First-principles data

We ran HSE on TiMoTaC3 (P3m1) (at 16 GPa) and found that its cell volume per atom is 9.9 Å³/atom. When TiTe (P-6m2) is calculated with HSE, the cell volume per atom is 20.7 Å³/atom. Experiment gives TiTe (P63/mmc) a volume of 20.34 Å³/atom (diffraction). We ran HISS on Y3FeIn5 (P-62m, No. 189) (remark: not the ground state; doubtful) and found that its cell volume per atom is 24.2 Å³/atom. When SnPtS4 (Imma, No. 74) is calculated with HSE, the cell volume per atom is 22.1 Å³/atom. When NiCu6Ge (P-6m2) is calculated with GGA-PBEsol, the cell volume per atom is 11.6 Å³/atom. When PbSnCdSe3 (I4mm, No. 107) is calculated with WC, the cell volume per atom is 26.3 Å³/atom. We ran r²SCAN on CaMgHg2Zn3S7 (Cm) and found that its cell volume per atom is 23.1 Å³/atom. When Xe (Fm-3m, No. 225) is calculated with r²SCAN+D4+SOC, the cell volume per atom is 61.9 Å³/atom. We ran LDA on CS2 (P42/mnm, No. 136) (at 1.5 gigapascals) and found that its cell volume per atom is 20.4 Å³/atom. We ran GGA-PBEsol on Li2ReO3 (R-3c, No. 167) (remark: not the ground state) and found that its cell volume per atom is 8.7 Å³/atom. Experiment gives Li2ReO3 (R3c) a volume of 8.79 Å³/atom (diffraction). We ran r²SCAN on ZnPb4SeTe4 (Imm2, No. 44) and found that its cell volume per atom is 41.6 Å³/atom. When Rb2TiWN4 (I-4, No. 82) (+1% isotropic strain within the (001) plane) is calculated with PET-OMat-S (machine-learned potential), the cell volume per atom is 19.4 Å³/atom. When CdZn3Se3Te (R3m) is calculated with r²SCAN, the cell volume per atom is 25.6 Å³/atom. When HfZr2CoNi2Al3 (Amm2, No. 38) (+1% isotropic strain within the (001) plane) is calculated with r²SCAN, the cell volume per atom is 15.8 Å³/atom. When MgTaRuCu (P4222, No. 93) is calculated with GGA-PBEsol, the cell volume per atom is 15.0 Å³/atom. We ran GGA-PBEsol on CoIn2 (Fddd) (+0.75% uniaxial strain along [001]) and found that its cell volume per atom is 17.7 Å³/atom. In experiments on unstrained CoIn2 (Fddd), the volume is 18.46 Å³/atom (diffraction). We ran GGA-PBEsol on LiNbFeSn (F-43m, No. 216) and found that its cell volume per atom is 14.1 Å³/atom. When PdNi7Ge4 (P-3m1) is calculated with r²SCAN+rVV10, the cell volume per atom is 11.8 Å³/atom. When Ni5CuIn2 (R-3m) is calculated with r²SCAN, the cell volume per atom is 12.8 Å³/atom. When ZrGeO4 (Cmmm, No. 65) is calculated with rigid-ion Morse (force field), the cell volume per atom is 11.1 Å³/atom. In the lab, ZrGeO4 (I41/a) shows a volume of 10.41 Å³/atom (diffraction). We ran r²SCAN+D3(BJ) on C4H6Cl10Ge4 (P-1) and found that its cell volume per atom is 19.3 Å³/atom. When RuRh8 (I4/mmm) (+2% biaxial strain in the (001) plane) is calculated with GGA-PBEsol, the cell volume per atom is 13.8 Å³/atom. We ran GGA-PBEsol on Fe3Ni (Immm, No. 71) and found that its cell volume per atom is 11.1 Å³/atom. We ran rVV10 on C22H18Cl2N2Pd (P-1) (at 6 GPa) and found that its cell volume per atom is 8.3 Å³/atom. When C22H18Cl2N2Pd (P-1) at ambient pressure is measured, the volume is 11.11 Å³/atom (200 K, diffraction).